DFT results

ordered ZnTe0.8Se0.2 (space group No. 44); r2SCAN+rVV10; bulk modulus 55 GPa
Na8Si7O18 (space group No. 166); r2SCAN+rVV10; bulk modulus 134 GPa
Hf2Ti3C4 (hafnium titanium carbide) (space group No. 12); DFT-r2SCAN; bulk modulus 202 GPa
NbVP (niobium vanadium phosphide) (space group No. 62); r2SCAN+rVV10; bulk modulus 231 GPa
TbMgNi (space group Cmcm); DFT-r2SCAN; bulk modulus 60 GPa
CaNiGe2 (calcium nickel germanide) (space group No. 63); DFT-PBEsol; bulk modulus 85 GPa
KLuZnTe3 (potassium lutetium zinc telluride) (space group No. 63); r2SCAN+rVV10; bulk modulus 25 GPa
LaCo5P3 (lanthanum cobalt phosphide) (space group No. 63); DFT-r2SCAN; bulk modulus 174 GPa
Zn2V4O9 (space group C2/c); r2SCAN+U+rVV10; bulk modulus 159 GPa
Al4SiC4 (space group P63mc); DFT-r2SCAN; bulk modulus 180 GPa [experiment: bulk modulus = 182 GPa (powder, 295 K, energy-dispersive synchrotron X-ray diffraction to 6 GPa)]
SmGaSb2 (samarium gallium antimonide) (space group No. 20); r2SCAN+rVV10; bulk modulus 69 GPa
Zn2GeSe4 (space group No. 82); r2SCAN+rVV10; bulk modulus 48 GPa
SrTa4O11 (space group P6322); DFT-r2SCAN; bulk modulus 188 GPa
YSb3Te6 (space group No. 160); r2SCAN+rVV10; bulk modulus 32 GPa
lanthanum oxytelluride (La2O2Te) (space group No. 139); r2SCAN+rVV10; bulk modulus 75 GPa
Sc11Ga20TcO48 (scandium gallium technetium oxide) (space group No. 22); DFT-r2SCAN; bulk modulus 178 GPa
ScInS3 (scandium indium sulfide) (space group No. 2); r2SCAN+rVV10; bulk modulus 38 GPa
Dy3NSe3 (space group Pnma); r2SCAN+D4; bulk modulus 68 GPa
GeSi7 (space group P-43m); r2SCAN+rVV10; bulk modulus 96 GPa
intermetallic Hf4Al3 (space group No. 191); DFT-r2SCAN; bulk modulus 123 GPa
HfTa2Se6 (space group C2/m); r2SCAN+D4; bulk modulus 36 GPa
barium zirconium borate (BaZr(BO3)2) (space group No. 148); DFT-r2SCAN; bulk modulus 97 GPa
ZrTaN3 (space group Ibca); DFT-r2SCAN; bulk modulus 250 GPa
Tl2CeAg2Te4 (space group C2/m); r2SCAN+rVV10; bulk modulus 35 GPa